DFT results

| Crystal | Space group | System | Theory | Remark | Result | expt. |
|---|---|---|---|---|---|---|
| BiSbSeTe2 | Cm | - | HSE03 | doubtful: it includes the strain energy of another functional's geometry | energy measured from that of the C2/m ordering with an unlike-pair fraction of 56% 1.866 meV/atom | - |
| cubic BaTiO3 | Pm-3m | +1% biaxial strain in the (001) plane | PBEsol+U | - | conduction-band effective mass 0.62 mₑ | unstrained BaTiO3 (phase not stated): electron mass 10 m_e (smallest effective mass, slightly oxygen-deficient) |
| GeSi4 | Cm | -1% biaxial strain parallel to (100) | DFT-PBE | - | cell length a 12.96 Å; unit-cell edge length b 3.872 Å; cell length c 9.478 Å; crystallographic density D_x 2.953 g/cm^3; average nearest-neighbour interatomic distance 2.366 Å; smallest first-neighbour distance of germanium 2.402 Å | - |
| GeSi2 | P-3m1 | - | rSCAN | - | atomic volume 21.0 Å^3/atom | - |
| ScInAl2N4 | P3m1 | -0.75% biaxial strain parallel to (11-20) | rSCAN | - | atomic volume 12.5 Å^3/atom | - |
| TiPtSe4 | P2/m | - | DFT (LDA) | - | atomic volume 20.5 Å^3/atom | - |
| Mg2Zn5S6Se | R3m | - | SevenNet-l3i5 (machine-learned potential) | - | Hill-averaged shear modulus G_H 24.34 GPa; E_VRH 64.71 GPa; elastic stiffness coefficient c11 101.7 GPa; elastic stiffness coefficient c12 45.85 GPa; elastic stiffness coefficient c13 39.97 GPa; elastic stiffness coefficient c33 114.2 GPa | - |
| CrSb | P63/mmc | started as wurtzite | AM05 | doubtful: it includes the strain energy of another functional's geometry | ΔH_f 0.64 eV/atom | - |
| wurtzite GaN | P63mc | +1% biaxial strain parallel to (0001) | DFT (r2SCAN) | without LO-TO splitting | highest Γ-point phonon frequency 689 1/cm | unstrained GaN (P63mc): highest zone-centre phonon 692 cm⁻¹ (300 K, inelastic x-ray scattering) |
| GeSi2O6 | C222 | - | DFT-PBEsol | - | maximum distance from Ge to its first-shell neighbors 1.733 Å | - |
| NaFeCrF6 | P1 | - | DFT (r2SCAN) | - | magnetization M 0.48 μB/atom | - |
| Ge7C | P3m1 | - | PET-OMat-S (machine-learned potential) | - | ΔH_f 0.34 eV/atom | - |
| GaSbP2 | P-4m2 | using the GaAlP2 cell parameters | PBE+D3(BJ) | - | DOS near E_F (about ±0.2 eV) 0.584 states/eV per atom; mean Fermi speed 6.039 10⁵ m/s | - |
| Li2SnMoO6 | R3 | - | DFT-PBE | - | ΔH_f -1.92 eV/atom | - |
| Cu3Se2 | P-421m | -1% biaxial strain in the (001) plane | DFT-PBE | - | DOS near E_F (about ±0.2 eV) 0.844 states/eV per atom; strain energy per atom 0.736 meV/atom; average of the two in-plane principal stresses (tension taken as positive) -0.696 GPa | - |
| VSn2 | P6422 | +2.4% uniaxial strain along [0001] | DFT-PBEsol | - | DOS near E_F (about ±0.2 eV) 0.681 states/eV per atom; near-E_F spin polarization 28.44 %; highest spin magnetic moment among all atomic sites 0.647 μ_B; strain energy per atom 5.895 meV/atom; uniaxial stress σ (positive in tension) 4.101 GPa | - |
| luzonite AlGa3As4 | - | - | DFT-PBEsol | - | crystallographic density D_x 4.888 g/cm^3; average nearest-neighbour interatomic distance 2.454 Å; cell length a 5.667 Å; ⟨d⟩ from the As site to its 4 NNs 2.454 Å | - |
| beta-Si3N4 | - | -1.6% biaxial strain parallel to (0001) | DFT-PBEsol | - | static dielectric constant ε_0 8.2 | unstrained Si3N4 (β, P63/m): static permittivity 7.9 (ceramic, 298 K) |
| TiSi3Ge4 | P-43m | - | GFN1-xTB (tight binding) | - | ν_VRH 0.357; polycrystalline longitudinal sound velocity 5.083 km/s; polycrystalline transverse sound velocity 2.397 km/s; Debye temperature from elastic constants 278.9 K | - |
| TiSnTe4 | P2/m | - | MACE-MPA-0 (machine-learned potential) | doubtful: it includes the strain energy of another functional's geometry | ΔH_f -0.41 eV/atom | - |
| PdPb2 | I4/mcm | -0.5% biaxial strain in the (001) plane | DFT (r2SCAN) | - | cell length a 6.910 Å; cell length c 5.928 Å; crystallographic density D_x 12.22 g/cm^3; average nearest-neighbour interatomic distance 2.974 Å; smallest first-neighbour distance of palladium 2.964 Å; maximum distance from Pd to its first-shell neighbors 2.979 Å | unstrained PdPb2 (CuAl2 type, I4/mcm): a = 6.849, c = 5.833 Å (X-ray diffraction) |
| PdNiAu2Sn4 | P-3m1 | -1.2% biaxial strain in the (0001) plane | DFT-PBEsol | - | DOS near E_F (about ±0.2 eV) 0.374 states/eV per atom; strain energy per atom 3.062 meV/atom; average of the two in-plane principal stresses (tension taken as positive) -2.001 GPa | - |
| Cd2ZnSe3 | I-4m2 | -3% biaxial strain parallel to (001) | DFT-PBE | - | calculated E_g (direct) 0.563 eV | unstrained Cd2ZnSe3 (alloy, P63mc): band gap 1.99 eV (295 K, photoluminescence) |
| K3Cu3As2 | R-3m | +3% biaxial strain in the (0001) plane, other dimensions held | DFT (r2SCAN) | - | strain energy per atom 6.828 meV/atom; average of the two in-plane principal stresses (tension taken as positive) 1.516 GPa | - |